First-principles data

Calculations on BiInN₂ (space group R-3m, rhombohedral) with PET-OMat-S (machine-learned potential) yield an atomic volume of 15.0 Å^3/atom.
Calculations on wurtzite cadmium(II) selenide (under uniaxial strain of +1.5% in the [0001] direction) with MACE-MPA-0 (machine-learned potential) (remark: without LO-TO splitting) yield a highest Γ-point phonon frequency of 160 cm-1.
Calculations on NbWTe₄ (space group P-6m2, hexagonal) (under biaxial strain of -2% in the (0001) plane) with PBEsol yield a N(E) within ~0.2 eV of EF of 0.680 states/eV per atom.
With HSE06, we obtain for ZrSiC₂ (space group P3m1, trigonal) a calculated minimum vertical band gap of 1.344 eV.
With rigid-ion Morse (force field), we obtain for GdAlO₃ (gadolinium orthoaluminate) (space group P3m1, trigonal) (remark: doubtful: it relaxed to a cell whose proportions differ from the given one's by over 8%) an elastic tensor component C44 of 67.25 GPa, a Hill-averaged Poisson ratio of 0.351, a longitudinal wave speed cL in a polycrystal of 4.991 km/s, a speed of sound (shear waves, polycrystal) of 2.391 km/s and a Debye characteristic temperature from elastic data of 350.4 K. In experiments on GdAlO3 (perovskite structure, Pnma), the longitudinal speed of sound is 6.75 km/s (polycrystal). In experiments on GdAlO3 (perovskite, Pnma), the transverse speed of sound is 4.02 km/s (isotropic aggregate value).
Calculations on TaNbRu₆ (space group P4/mmm, tetragonal) with r2SCAN yield an atomic volume of 14.6 Å^3/atom.
Calculations on K₆TaNbSe₁₆ (space group C2, monoclinic) (under biaxial strain of -2% in the (001) plane) with PBE yield a longest Nb–neighbour distance in the first coordination sphere of 2.669 Å and a lattice strain Δd/d0 of the (001) planes of 2.291 %.
Calculations on PbSnSTe (space group R3m) (at 0.5 GPa) with PBE yield a calculated minimum vertical band gap of 0.211 eV.
With PET-MAD-S 1.6 (machine-learned potential), we obtain for CuPt-ordered InGaSb2 (space group R3m) an atomic volume of 32.0 Å^3/atom.
Calculations on a two-dimensional crystal of ZrS₂ (zirconium disulphide) (-0.75% uniaxial strain along the shortest lattice vector) with LDA yield a lowest zone-centre optic mode frequency (negative when imaginary) of 161.2 cm-1.
With LDA, we obtain for CoB (cobalt monoboride) (space group Pnma, orthorhombic) (remark: doubtful) a N(E) within ~0.2 eV of EF of 0.167 states/eV per atom.
Calculations on MgAg₂Cd (space group Fm-3m, cubic) with RPBE yield a N(E) within ~0.2 eV of EF of 0.280 states/eV per atom and an average band velocity magnitude at EF of 13.41 10⁵ m/s.
Calculations on W₄SSe₇ (space group P3m1, trigonal) (under biaxial strain of -2% in the (0001) plane) with PET-OMAD-S+D3(BJ) (machine-learned potential) yield an elastic strain energy of 12.69 meV atom⁻¹ and a mean in-plane stress (negative in compression) of -5.610 GPa.
Calculations on Li₃Ag (space group Fm-3m, cubic) with PBE yield a N(E) within ~0.2 eV of EF of 0.395 states/eV per atom, an average band velocity magnitude at EF of 7.268 10⁵ m/s, a GH of 7.88 GPa, a Young's modulus (Voigt–Reuss–Hill average) of 21.47 GPa, an elastic tensor component C11 of 27.87 GPa and an elastic tensor component C12 of 25.15 GPa.
With PBEsol, we obtain for hcp elemental cadmium (under an applied pressure of 3 GPa) (remark: doubtful) a unit cell dimension c of 5.491 Å. In experiments on Cd (hcp, P63/mmc) at ambient pressure, a = 2.98, c = 5.63 Å (298 K).
Calculations on InBNSb (space group R3m, rhombohedral) with PBE (remark: doubtful) yield a direction-averaged Drude plasma frequency of 2.249 eV, an intraband plasma energy for polarisation parallel to the basal plane of 2.505 eV and a ρλ product along [001] of 106.9 10⁻¹⁶ Ω m².
With LDA, we obtain for Nb3Mo3Co7 (space group R3m) (-2% uniaxial strain along [0001]) an atomic volume of 12.3 Å^3/atom.
Calculations on In₂ScAlN₄ (space group Cm, monoclinic) (under uniaxial strain of +1% in the [100] direction) with PBE (remark: doubtful) yield a harmonic mean of the directional hole effective masses of 1.505 m_0.
With LDA, we obtain for Ti₂Si₃C₃Sn₂ (space group R3m, rhombohedral) a mass density of 5.039 g cm⁻³, a mean distance to the closest neighbouring atom of 2.121 Å, a lattice parameter a of 3.129 Å, a unit cell dimension c of 52.86 Å and a mean distance between the Ti site and its first-shell neighbors of 2.902 Å.
Calculations on YAl₃N₄ (space group Pm, monoclinic) with rSCAN yield a calculated minimum vertical band gap of 3.486 eV.
With PBE+U, we obtain for Mg₇Gd₁₃Co₄ (space group R3m, rhombohedral) a maximum atom-resolved spin moment of 7.140 Bohr magnetons.
Calculations on ScBi₂FeO₆ (space group R3, rhombohedral) with CHGNet 0.3.0 (machine-learned potential) yield a B0 of 85 GPa.
Calculations on RbC₈ (rubidium graphite) (space group Fddd, orthorhombic) with RPBE (remark: doubtful) yield a N(E) within ~0.4 eV of EF of 0.188 states/eV per atom.
Calculations on Ge₃Sn (space group Cm, monoclinic) with PW91 (remark: doubtful: it includes the strain energy of another functional's geometry) yield an E_form of 0.03 eV per atom.
Calculations on Ni₂MnSn (space group Fm-3m, cubic) (using the Ni₂MnGa cell parameters) with LDA (VWN) yield a calculated VBM–CBM gap of 0.00 eV.
With r2SCAN, we obtain for BaMg₂Bi₂ (space group P-3m1, trigonal) an atomic volume of 34.2 Å^3/atom. When BaMg2Bi2 (P-3m1) is measured, the volume is 33.63 Å³/atom (diffraction).
With WC, we obtain for CrB-type HfAl (under an applied pressure of 10 GPa) a N(E) within ~0.2 eV of EF of 0.535 states/eV per atom and an average band velocity magnitude at EF of 4.854 10⁵ m/s.
With PBE, we obtain for In₂GaSb₃ (space group P3m1, trigonal) an E_form of -0.12 eV per atom.
Calculations on a sheet of Bi5SbSeTe8 (-2% biaxial strain in its plane) with r2SCAN yield a CBM effective mass of 0.13 m_0.
Calculations on HfTiO4 (space group C2/m) with PBEsol (remark: without LO-TO splitting) yield a highest Γ-point phonon frequency of 803 cm-1.
With PET-OMAD-S (machine-learned potential), we obtain for BaCd₂P₂ (space group P-3m1, trigonal) an atomic volume of 24.8 Å^3/atom.
Calculations on B31 manganese monophosphide with PBE yield a lattice parameter a of 5.186 Å, a b-axis length of 3.155 Å, a unit cell dimension c of 5.841 Å, a mass density of 5.971 g cm⁻³, a mean distance to the closest neighbouring atom of 2.262 Å and a minimum distance from P to its nearest neighbors of 2.262 Å. Measurements on MnP (Pnma) find a = 5.251, b = 3.167, c = 5.91 Å (single crystal, 298 K, single-crystal X-ray diffraction, on the paper's own axes) and a density of 5.706 g/cm³ (X-ray).